Q: What does r²SCAN+rVV10 give for a random alloy of GaSb0.933N0.067 (F-43m)?
A: The cell volume per atom is 27 A^3/atom.

Task: estimate the r²SCAN result for Ti5C4N (R-3m).
Answer: cell volume per atom 10 A^3/atom

Measurements on BaSO4 (Pnma) find a volume of 14.45 Å³/atom (diffraction).
Task: estimate the r²SCAN result for BaSO4 (Pnma).
Answer: cell volume per atom 15 A^3/atom

Q: What does r²SCAN+rVV10 give for a random alloy of Cu2CdGeTe3.6Se0.4 (I-42m)?
A: The cell volume per atom is 28 A^3/atom.

When MoMgO4 (C2/m) is measured, the volume is 13.23 Å³/atom (293 K, diffraction).
Task: estimate the r²SCAN result for beta-MoMgO4.
Answer: cell volume per atom 13 A^3/atom

When V6O11 (P-1) is measured, the volume is 10.00 Å³/atom (diffraction).
Q: What does r²SCAN+U give for V6O11 (P-1)?
A: The cell volume per atom is 10 A^3/atom.

Task: estimate the r²SCAN result for a random alloy of Ge0.5Sn0.5 (Fd-3m).
Answer: cell volume per atom 29 A^3/atom

In the lab, Bi3O2S3 (I4/mmm) shows a volume of 20.31 Å³/atom (diffraction).
Task: estimate the r²SCAN+rVV10 result for Bi3O2S3 (I4/mmm).
Answer: cell volume per atom 21 A^3/atom

Q: What does r²SCAN give for a random alloy of Sr0.5Ca1.5CuO3 (Immm)?
A: The cell volume per atom is 13 A^3/atom.

In experiments on Fe2S3O12 (R-3), the volume is 12.75 Å³/atom (diffraction).
Task: estimate the r²SCAN+U result for Fe2S3O12 (R-3).
Answer: cell volume per atom 13 A^3/atom

Task: estimate the r²SCAN result for the random-alloy phase of MoRh0.5Ir0.5 (Pmma).
Answer: cell volume per atom 15 A^3/atom

Task: estimate the r²SCAN+rVV10 result for InGa2PaBr8 (P2/m).
Answer: cell volume per atom 36 A^3/atom

Task: estimate the r²SCAN+U result for the random-alloy phase of Cu0.125Ni0.875WO4 (P2/c).
Answer: cell volume per atom 11 A^3/atom

Q: What does r²SCAN+U give for the random-alloy phase of In0.5Ti1.5O3 (R-3c)?
A: The cell volume per atom is 11 A^3/atom.

Q: What does r²SCAN+rVV10 give for In2AlF5 (I4mm)?
A: The cell volume per atom is 19 A^3/atom.

Experiment gives AmSb (Fm-3m) a volume of 30.37 Å³/atom (diffraction).
Q: What does r²SCAN+rVV10 give for AmSb (Fm-3m)?
A: The cell volume per atom is 32 A^3/atom.

Task: estimate the r²SCAN result for FeCu4La4BaO13 (P4/m).
Answer: cell volume per atom 13 A^3/atom

Task: estimate the r²SCAN+rVV10 result for a random alloy of Pb0.257Ca0.743Te (Fm-3m).
Answer: cell volume per atom 33 A^3/atom

Q: What does r²SCAN+U give for a random alloy of Ni0.75Mg0.25PdF6 (R-3)?
A: The cell volume per atom is 12 A^3/atom.

Task: estimate the r²SCAN result for a random alloy of BaZr0.762Sn0.238O3 (Pm-3m).
Answer: cell volume per atom 15 A^3/atom

Q: What does r²SCAN+U give for a random alloy of Mn0.75Fe0.25SiO3 (P21/c)?
A: The cell volume per atom is 11 A^3/atom.

Q: What does r²SCAN+rVV10 give for the random-alloy phase of Hf0.63Sn0.37Se2 (P-3m1)?
A: The cell volume per atom is 26 A^3/atom.

Q: What does r²SCAN give for the random-alloy phase of GdNb0.875Ta0.125O4 (C2/c)?
A: The cell volume per atom is 13 A^3/atom.

Q: What does r²SCAN give for the random-alloy phase of V0.75Ta0.25 (Im-3m)?
A: The cell volume per atom is 15 A^3/atom.